First-principles data

| crystal | symmetry | method | volume [Å³ per atom] | experimental value |
|---|---|---|---|---|
| ErCuO3 | Pbcm | DFT-r2SCAN | 11.7 | - |
| SrCaRh | Pmma | DFT-r2SCAN | 28.6 | - |
| MgPt6Zn | P4/mmm | DFT-r2SCAN | 15.0 | - |
| ZnScVO4 | C2/m | r²SCAN+U | 11.2 | - |
| TiCrFeGa | F-43m | DFT-r2SCAN | 13.2 | - |
| RbMg4AsP2 | P4/mmm | r²SCAN+rVV10 | 24.7 | - |
| Ni6Pd2Pt | P42/mnm | DFT-r2SCAN | 12.2 | - |
| CsPuO2 | R-3m | DFT-r2SCAN | 19.9 | - |
| Sr2Pt2In3 | C2/m | DFT-r2SCAN | 24.8 | - |
| Ga3Al2 | P-1 | DFT-r2SCAN | 17.0 | - |
| GaPSe2S2 | C2 | r²SCAN+rVV10 | 24.0 | - |
| Ra2YbRuO6 | Fm-3m | DFT-r2SCAN | 14.7 | - |
| Nd3Mn4Sn4 | Immm | DFT-r2SCAN | 23.8 | - |
| ScPd5Au2 | Pbam | DFT-r2SCAN | 15.9 | - |
| BaZn3 | Cmcm | DFT-r2SCAN | 23.8 | - |
| Ca3Cu3Si | C2/m | DFT-r2SCAN | 21.8 | - |
| MgAgAl | Pnma | DFT-r2SCAN | 18.2 | - |
| BaMoO4Cl | C2/m | r²SCAN+rVV10 | 18.9 | - |
| Ba5Nd8Mn4O21 | I4/m | r²SCAN+U | 15.8 | volume 15.57 Å³/atom (diffraction) |
| HfAgAu | P4/mmm | DFT-r2SCAN | 18.4 | - |
| HfZrZn | I4mm | DFT-r2SCAN | 20.0 | - |
| Ca3IBr5 | Cmmm | r²SCAN+rVV10 | 34.4 | - |
| orthorhombic Er5Si4 | - | DFT-r2SCAN | 22.3 | volume 22.07 Å³/atom (diffraction) |
| Nb2Ni9Pd | P4/mmm | DFT-r2SCAN | 11.9 | - |
| C17H12I2N2O2 | C2 | r²SCAN+rVV10 | 11.1 | - |
| NaI·H2O | Pmma | r²SCAN+rVV10 | 18.3 | - |
| Ti2SiAs3 | P-4m2 | DFT-r2SCAN | 16.1 | - |
| La3CoCu | P-1 | DFT-r2SCAN | 27.2 | - |
| CaZn2Al2 | P4/nmm | DFT-r2SCAN | 19.2 | - |
| NbTe3O9 | Cc | DFT-r2SCAN | 15.0 | - |
| LaYRu2Zn | Imm2 | DFT-r2SCAN | 20.6 | - |
| Fr2HoAgF6 | Fm-3m | DFT-r2SCAN | 19.9 | - |